DFT results

InO₄VZn (#17) by PBE+U → lattice parameter along the a axis 6.251 Å, b-axis length 6.252 Å, c-axis lattice parameter 8.757 Å
m-hafnia by GGA-PBEsol → lattice parameter along the a axis 5.078 Å, b-axis length 5.157 Å, c-axis lattice parameter 5.246 Å, ρ 10.32 g/cm³, average nearest-neighbour interatomic distance 2.065 Å, cell angle beta (conventional cell) 99.65 °; vs lab value: a = 5.116, b = 5.172, c = 5.295 Å (on the paper's own axes), density = 10.108 g/cm³ (monoclinic, baddeleyite type, 298 K, X-ray density)
SSeSn (#186) by PBE+D3(BJ) → lattice parameter along the a axis 3.754 Å, c-axis lattice parameter 11.78 Å, ρ 5.308 g/cm³, average nearest-neighbour interatomic distance 2.643 Å, min. Sn–1NN distance 2.614 Å, d_max from Sn to its first coordination shell 2.702 Å
MoSSe, 2D sheet by GGA-PBEsol → lattice parameter along the a axis 3.202 Å, average nearest-neighbour interatomic distance 2.435 Å, height difference Δz between the highest and lowest atoms 3.224 Å, min. S–1NN distance 2.397 Å, d_max from S to its first coordination shell 2.397 Å
ordered Si₀.₅Ge₀.₅ (#8), -0.8% equibiaxial strain in (010) by GGA-PBE → lattice parameter along the a axis 13.05 Å, b-axis length 3.983 Å, c-axis lattice parameter 5.566 Å, ρ 3.832 g/cm³, average nearest-neighbour interatomic distance 2.391 Å, min. Si–1NN distance 2.355 Å
SrCr2SnO6 (Amm2) by PBE+U → lattice parameter along the a axis 3.963 Å, b-axis length 7.908 Å, c-axis lattice parameter 7.596 Å
CoNiSi₄ (#123), +1.5% equibiaxial strain in (001) by GGA-PBE → lattice parameter along the a axis 3.878 Å, c-axis lattice parameter 5.288 Å, ρ 4.802 g/cm³, average nearest-neighbour interatomic distance 2.340 Å, min. Co–1NN distance 2.337 Å, d_max from Co to its first coordination shell 2.337 Å
Cs2AuMnF6 (Fm-3m) by PBE+U → lattice parameter along the a axis 8.956 Å
ZrO2 (Pca21), -2.4% uniaxial strain along [100] by r²SCAN → lattice parameter along the a axis 5.161 Å, b-axis length 5.115 Å, c-axis lattice parameter 5.124 Å, ρ 6.051 g/cm³, average nearest-neighbour interatomic distance 2.074 Å, min. Zr–1NN distance 2.045 Å; vs lab value: ZrO2 (Pca21): a = 5.26, b = 5.068, c = 5.077 Å (diffraction, on the paper's own axes); unstrained ZrO2 (phase not stated): density = 6.1 g/cm³ (structural zirconia ceramic)
beta-aluminium fluoride by GGA-PBE → lattice parameter along the a axis 7.030 Å, b-axis length 12.17 Å, c-axis lattice parameter 7.258 Å, ρ 2.695 g/cm³, average nearest-neighbour interatomic distance 1.823 Å; vs lab value: a = 6.931, b = 12.002, c = 7.134 Å (diffraction, on the paper's own axes); AlF3 (R-3c): density = 3.197 g/cm³ (293 K)
ordered MgS₀.₇₅Te₀.₂₅ (#6), [010] axis strained uniaxially by +2.25% by r²SCAN → lattice parameter along the a axis 9.636 Å, b-axis length 4.268 Å, c-axis lattice parameter 9.816 Å, ρ 2.646 g/cm³, average nearest-neighbour interatomic distance 2.497 Å, min. S–1NN distance 2.439 Å
WMoN2 (Pmm2) by GGA-PBE → lattice parameter along the a axis 2.872 Å, b-axis length 2.881 Å, c-axis lattice parameter 4.980 Å, ρ 12.41 g/cm³, average nearest-neighbour interatomic distance 2.179 Å
TaHf4C2N3 (R-3m), +2.4% biaxial strain in the (0001) plane by GGA-PBEsol → lattice parameter along the a axis 3.264 Å, c-axis lattice parameter 38.25 Å, ρ 13.56 g/cm³, average nearest-neighbour interatomic distance 2.263 Å, min. N–1NN distance 2.261 Å, d_max from N to its first coordination shell 2.319 Å
Ag₂Au₃Sn (#12), -0.5% equibiaxial strain in (001) by r²SCAN → lattice parameter along the a axis 8.954 Å, b-axis length 4.923 Å, c-axis lattice parameter 5.783 Å, ρ 13.90 g/cm³, average nearest-neighbour interatomic distance 2.862 Å, min. Ag–1NN distance 2.858 Å
Si₂TaV (#47) by DFT-LDA → lattice parameter along the a axis 3.353 Å, b-axis length 3.767 Å, c-axis lattice parameter 4.387 Å, ρ 8.632 g/cm³, average nearest-neighbour interatomic distance 2.522 Å
F₃PY₂ (#65) by r²SCAN → lattice parameter along the a axis 7.935 Å, b-axis length 8.612 Å, c-axis lattice parameter 4.193 Å, ρ 3.080 g/cm³, average nearest-neighbour interatomic distance 2.265 Å, min. F–1NN distance 2.163 Å